Relaxed structures from a DFT study of InGaZnO4 (R3m) with Ta on 25% of the In sites (3.1×10²¹ cm⁻³); crystal with Ga and Zn in separate layers, periodic array of neutral dopants, at the undoped r2SCAN lattice

They can include metastable forms, forms that only their symmetry keeps from distorting, and reference structures, such as a clean host or a free molecule. Many lattices were held, and may come from another functional.

A doped cell (Ga4In3TaZn4O16), relaxed in r2SCAN on the undoped crystal's lattice:
{"group": "R3m", "cell": {"a": 6.621, "c": 25.765}, "sites": [["Ga", "3a", 0, 0, 0.567], ["Ga", "9b", 0.0014, 0.5007, 0.5703], ["In", "9b", 0.0016, 0.5008, 0.7852], ["O", "3a", 0, 0, 0.0782], ["O", "3a", 0, 0, 0.4904], ["O", "3a", 0, 0, 0.6427], ["O", "3a", 0, 0, 0.9079], ["O", "9b", 0.0042, 0.5021, 0.899], ["O", "9b", 0.0312, 0.5156, 0.492], ["O", "9b", 0.1692, 0.3385, 0.9803], ["O", "9b", 0.1808, 0.3616, 0.4105], ["Ta", "3a", 0, 0, 0.7836], ["Zn", "3a", 0, 0, 0.0005], ["Zn", "9b", 0.1686, 0.3373, 0.3335]]}
